First-principles data

Within vdW-DF3-opt1, CdCu2SnTe3Se in Cm is found to have a formation energy of -0.18 eV per atom.
Within LC-ωPBE, galena (PbS) in Fm-3m is found to have a calculated smallest direct gap of 4.664 eV. Measurements on it find a smallest direct gap of 0.41 eV (rocksalt, 300 K).
Within SOGGA, NbPtGe in P63mc (on the lattice of ZrPtGe) is found to have a density of states within about 0.2 eV of the Fermi level of 1.039 states/eV per atom.
Within r2SCAN+rVV10, Ti3Co2Ga3 in P-62m is found to have a volume of 14.0 Å³ per atom.
Nb in Fddd (+0.75% (010) biaxial strain) was studied in r²SCAN, where its calculated band gap equals 0.00 eV. In experiments on unstrained Nb (Im-3m), the band gap is 0 eV (a metal, no gap).
ZnAg3 in Pm-3m was studied in HSEsol, where its volume equals 16.2 Å³ per atom.
NbMoGe2Si2 in Amm2 was studied in rev-vdW-DF2, where its calculated band gap equals 0.00 eV.
Within r²SCAN, Be2SnSiP4 in I-4 is found to have a volume of 18.2 Å³ per atom.
MnSi2 in P6_222 was studied in PBEsol, where its bulk modulus equals 207 GPa.
Within optPBE-vdW, M-type LuTaO4 in C2/c (-0.5% uniaxial strain along [001]) is found to have a calculated smallest direct gap of 4.145 eV.
Na3LuBrCl5 in P1 was studied in PET-MAD-S 1.6 (machine-learned potential) (remark: without LO-TO splitting), where its highest zone-center phonon equals 262 cm⁻¹.
Within SevenNet-0 (machine-learned potential), LiCaCl3 in R3c is found to have a formation energy of -2.23 eV per atom.
YHfAu2Ge2 in P-3m1 was studied in PBEsol, where its lowest optical phonon at the zone centre (negative if imaginary) equals -50.08 cm⁻¹.
Within r²SCAN, Mg3Pt2In in P4/mmm is found to have a formation energy of -0.67 eV per atom.
Within r²SCAN, Na2BaSiS4 in I-42m is found to have a static dielectric constant of 9.4.
Within rev-vdW-DF2, SiC in P-6m2 (external pressure of 3 GPa) is found to have a calculated band gap of 1.20 eV. When SiC (4H, P63mc) at ambient pressure is measured, the band gap is 3.3 eV (indirect).
Within mBEEF, TiW2Al2 in P4/mbm is found to have a volume of 15.1 Å³ per atom.
ordered Hf0.5Ti0.5O2 in I4_1md was studied in LDA (remark: doubtful: it includes the strain energy of another functional's geometry), where its formation energy equals -3.63 eV per atom. Experiment gives HfTiO4 (orthorhombic alpha-PbO2 type, disordered, Pbcn) a formation enthalpy of -2034 kJ/mol (powder, 298 K, oxide-melt solution calorimetry with tabulated oxide enthalpies).
Cu3N in P6_322 was studied in MACE-MPA-0 (machine-learned potential), where its volume equals 11.1 Å³ per atom. Measurements on Cu3N (Pm-3m) find a volume of 13.87 Å³/atom (diffraction).
Mg5OSe4 in I-4m2 was studied in r2SCAN+D3(BJ), where its hole mass (harmonic mean over directions) equals 1.503 m_e.
Within HSE06, Cs2Se in Fm-3m is found to have a volume of 50.4 Å³ per atom.
Within r2SCAN+SOC, ordered ZrTaSi0.5Ge0.5 in Imma (+2% (001) biaxial strain) is found to have a density of states within about 0.4 eV of the Fermi level of 0.446 states/eV per atom, an energy relative to the unstrained cell of 15.96 meV/atom and a mean in-plane stress, positive in tension of 6.607 GPa.
Within r²SCAN, IrSi in Pnma (constrained to the NiSi lattice) is found to have a density of states within about 0.4 eV of the Fermi level of 0.436 states/eV per atom.
CaLaAu2 in Fm-3m was studied in HSE06, where its calculated band gap equals 0.00 eV.
Within PET-OMat-S (machine-learned potential), LuNiCuZn in R3m is found to have a lowest optical phonon at the zone centre (negative if imaginary) of 91.78 cm⁻¹.
Nb2S in P4/nmm (+2% uniaxial strain parallel to [110]) was studied in rev-vdW-DF2, where its volume equals 17.2 Å³ per atom.
Within PBEsol, ZrCo3Si2 in P6/mmm is found to have a bulk modulus of 220 GPa.
ordered BeCd0.5Zn0.5SeS in C2 was studied in r²SCAN, where its density equals 4.431 g/cm³, its mean distance to the nearest neighbour equals 2.254 Å, its lattice constant a equals 12.17 Å, its lattice constant b equals 5.333 Å, its lattice constant c equals 5.350 Å and its β of the conventional cell equals 115.6 °.
Within HSE06, ordered ZnSe0.25S0.5Te0.25 in Cm (remark: doubtful: it includes the strain energy of another functional's geometry) is found to have an energy of mixing from Zn4S3Te and Zn4Se3Te in the Cm structure of 7.781 meV/atom.
TaCoGe in P6_3mc was studied in PBEsol (remark: without LO-TO splitting), where its highest zone-center phonon equals 287 cm⁻¹.
Fr2SbIBr4 in I4mm was studied in MS0 (remark: doubtful), where its electron effective mass equals 1.83 electron masses.
Within r2SCAN+rVV10, LaScS2 in P4/mmm is found to have a density of states within about 0.2 eV of the Fermi level of 0.638 states/eV per atom and a mean Fermi velocity of 5.734 10⁵ m/s.